Crystal  Symmetry  experiment  Method  Remark  Atomic volume [Å³/atom]
ScAuGe  P6_3mc  volume = 18.34 Å³/atom (diffraction)  GGA-PBEsol  -  18
Co2CuAuIn3Al3  Pm  -  PET-OMat-S (machine-learned potential)  -  17
Pt2SSe3  Cm  -  r²SCAN+D3(BJ)  -  20
AlIn2GaN4  Pm  -  GGA-PBE  -  14
Cd5STe4  R3m  -  GGA-PBEsol  -  32
In6P3Sb2As  P31m  -  PET-OMAD-S+D3(BJ) (machine-learned potential)  -  28
Sn5SiGe6  P31m  -  GFN1-xTB (tight binding)  -  27
TiVC2  P4/mmm  -  r²SCAN  -  9
zinc-blende HgTe  -  volume = 33.70 Å³/atom (diffraction)  GGA-PBEsol  -  35
α-MgSO4  -  volume = 11.03 Å³/atom (300 K, diffraction)  MACE-MPA-0 (machine-learned potential)  -  12
Cs4CdAsP  R3m  -  MACE-MPA-0 (machine-learned potential)  -  48
Au4Cu  C2/m  -  PET-OMAD-S (machine-learned potential)  -  16
Mg4ZnCd2O7  Cm  -  GGA-PBE  -  11
ScInN2  P4/mmm  -  GGA-PBEsol  -  12
InGa2AlO6  Cm  -  r²SCAN  -  11
ZnSiSb2  R3m  -  PET-OMAD-S (machine-learned potential)  -  27
Na2Se3  Cmc2_1  -  r²SCAN  -  25
quartz-type GaAsO4  -  volume = 13.63 Å³/atom (293 K, diffraction)  LDA  -  13
wurtzite GaP  P63mc  GaP (F-43m): volume = 20.24 Å³/atom (diffraction)  SevenNet-0 (machine-learned potential)  -  21
Ba2YTaO6  Fm-3m  -  GGA-PBE  -  15
hcp Zn  -  volume = 15.21 Å³/atom (diffraction)  SevenNet-0 (machine-learned potential)  -  15
Pb2Sn4Se3Te3  P2/m  -  SevenNet-0 (machine-learned potential)  -  31
purple plague (Al2Au)  Fm-3m  volume = 18.00 Å³/atom (diffraction)  MACE-MPA-0 (machine-learned potential)  -  19
ScSbSeTe2  R3m  -  LDA  -  28
ZrNbN2  P-6m2  -  GGA-PBEsol  -  11
In2Ga2N3As  Cm  -  GGA-PBEsol  -  16
BiSbSe3  Pnma  -  SevenNet-l3i5+D3(BJ) (machine-learned potential)  doubtful: it relaxed to a cell whose proportions differ from the given one's by over 8%  27
TaVN2  Imm2  -  MACE-MPA-0 (machine-learned potential)  -  10
ZrO2  Pca21  volume = 11.28 Å³/atom (diffraction)  GGA-PBE  -  12
PbGeS3  P2_1/c  -  rev-vdW-DF2  -  25
Sc3InN4  C2/m  -  PET-OMAD-S+D3(BJ) (machine-learned potential)  -  11
NbAlN2  P-3m1  -  LDA  -  9